Calculated properties

Within LDA, orthorhombic HfTaN (Pmn21) (remark: doubtful: it includes the strain energy of another functional's geometry) is found to have a formation energy per atom of -1.36 eV per atom.
tetragonal PbSiGe6 (I-4) was studied in PBEsol, where its lowest zone-center optical phonon frequency (negative if imaginary) equals 54.69 cm-1.
Within HSE06, monoclinic Mg2HfZrN4 (P2/m) (+1.2% biaxial strain in the (010) plane) is found to have a computed Eg of 2.08 eV.
Sb3GaS4Te2 (Cm) (on the lattice of In3GaS4Te2) was studied in revTPSS, where its average DOS within approximately ±0.2 eV of the Fermi level equals 0.149 states/eV per atom.
Within AM05, cubic Rb2SiH6 (Fm-3m) is found to have a second-order elastic constant C44 of 10.19 GPa, a VRH Poisson's ratio of 0.245, an aggregate compressional wave velocity VP of 3.470 km s⁻¹, a speed of sound (shear waves, polycrystal) of 2.018 km s⁻¹ and a ΘD (elastic) of 270.8 K.
Within PBEsol, tetragonal BaRhGe3 (I4mm) is found to have a ρab (phonon-limited, 300 K) of 26.47 μΩ cm, a ρc (phonon-limited, 300 K) of 21.04 μΩ cm, a λep of 0.333 and an electron mean free path at 300 K of 9.251 nm.
monoclinic HfZrO4 (Pc) (+1% biaxial strain in the (001) plane, other dimensions held) was studied in PET-OMat-S+D3(BJ) (machine-learned potential), where its strain energy per atom equals 3.527 meV per atom and its mean in-plane stress σ∥ (positive = tensile) equals 4.989 GPa.
cubic ZrMnCoGe (F-43m) was studied in r²SCAN, where its directional harmonic mean hole mass ⟨1/mh*⟩⁻¹ equals 0.424 m0.
Within WC, tetragonal Sc3Co2Ga (P4/mmm) (-2.4% uniaxial strain along [001]) is found to have a net magnetic moment μ of 0.13 μ_B/atom.
LaAgSi (I41md) (-2.4% biaxial strain in the (001) plane) was studied in HSE06, where its mean atomic volume equals 23.1 Å^3/atom.
V2Co3Al (P4/mmm) was studied in PET-OMat-S (machine-learned potential), where its formation energy per atom equals -0.28 eV per atom.
Experimentally, unstrained Pt (Fm-3m) has a volume of 15.09 Å³/atom (diffraction). Within PBEsol, cubic Pt (Fm-3m) (-0.5% biaxial strain in the (110) plane) is found to have a mean atomic volume of 15.0 Å^3/atom.
Within PBEsol, monoclinic ZrTaSi2 (P21/m) is found to have a ΘD (elastic) of 453.3 K.
Within PBEsol, tetragonal LaSeO (I4/mmm) is found to have an electron band mass of 0.45 m0.
hexagonal HfTi2S3 (P-62c) was studied in HSE06, where its aggregate compressional wave velocity VP equals 6.726 km s⁻¹, its speed of sound (shear waves, polycrystal) equals 4.020 km s⁻¹ and its ΘD (elastic) equals 531.8 K.
cubic Ba2AlNbO6 (Fm-3m) was studied in OFR2 (remark: doubtful), where its directional harmonic mean hole mass ⟨1/mh*⟩⁻¹ equals 1.222 m0.
Within PBEsol, rhombohedral Ge8S3Se4Te (R3m) (remark: doubtful: it relaxed to a cell whose proportions differ from the given one's by over 8%) is found to have a mean atomic volume of 21.4 Å^3/atom.
tetragonal YAgOSe (P4/nmm) was studied in HSE06, where its volumetric mass density equals 6.636 g/cm³, its average nearest-neighbor distance ⟨dNN⟩ equals 2.511 angstrom, its unit-cell edge length a equals 3.947 angstrom, its length of lattice vector c equals 9.371 angstrom and its ⟨dNN⟩ (Ag site, 8-fold coordination) equals 2.783 angstrom.
Within HSE06, rhombohedral CaCe2ZrO6 (R-3) is found to have a net magnetic moment μ of 0.20 μ_B/atom.
tetragonal ScNb2Al (P4/mmm) was studied in PET-OMat-S (machine-learned potential), where its mean atomic volume equals 18.6 Å^3/atom.
hexagonal VIrCo (P63/mmc) was studied in r²SCAN, where its mean atomic volume equals 12.3 Å^3/atom.
Within PBEsol, orthorhombic K2TaNbO6 (Imm2) (-2% biaxial strain in the (010) plane) is found to have a mean atomic volume of 12.3 Å^3/atom.
Experimentally, VAu4 (I4/m) has an ordered moment of 1 μB (for V, pulsed-field magnetization). monoclinic VAu4 (C2/m) was studied in HISS, where its average DOS within approximately ±0.4 eV of the Fermi level equals 0.232 states/eV per atom and its maximum local spin moment equals 2.648 μB.
RuCuAl (P4/nmm) (on the lattice of FeCuAl) was studied in r²SCAN, where its average nearest-neighbor distance ⟨dNN⟩ equals 2.488 angstrom and its ⟨dNN⟩ (Ru site, 14-fold coordination) equals 2.744 angstrom.
Measurements on PbWO4 (I41/a) find a band gap of 4.7 eV (thermoluminescence and photocurrent). orthorhombic PbWO4 (Cmcm) was studied in DSH, where its computed min. direct gap equals 2.798 eV.
Within PET-OMat-S (machine-learned potential), Ag3Sb (Pmmn) (+2.25% biaxial strain in the (010) plane, other dimensions held) (remark: without LO-TO splitting) is found to have a maximum zone-center phonon frequency (no LO-TO splitting) of 114 cm-1.
Within MACE-MPA-0 (machine-learned potential), BaScZn2Ge2 (P-3m1) is found to have a lowest zone-center optical phonon frequency (negative if imaginary) of 60.11 cm-1.
tetragonal In4LaCd (P4/mmm) was studied in PET-OMAD-S (machine-learned potential), where its formation energy per atom equals -0.23 eV per atom.
tetragonal NbCu2 (I4/mmm) (on the lattice of NbNi2) was studied in PBEsol (remark: without LO-TO splitting), where its maximum zone-center phonon frequency (no LO-TO splitting) equals 299 cm-1.
Within PBEsol, orthorhombic HgBe3S2Se2 (Pmm2) is found to have a computed min. direct gap of 1.494 eV.
Within PBEsol+U, tetragonal ZnAl2Se4 (P-42m) (+1.5% uniaxial strain along [110]) (remark: without LO-TO splitting) is found to have a maximum zone-center phonon frequency (no LO-TO splitting) of 398 cm-1.
rhombohedral Pb2ScNbO6 (R-3) was studied in HSE06, where its formation energy per atom equals -2.34 eV per atom.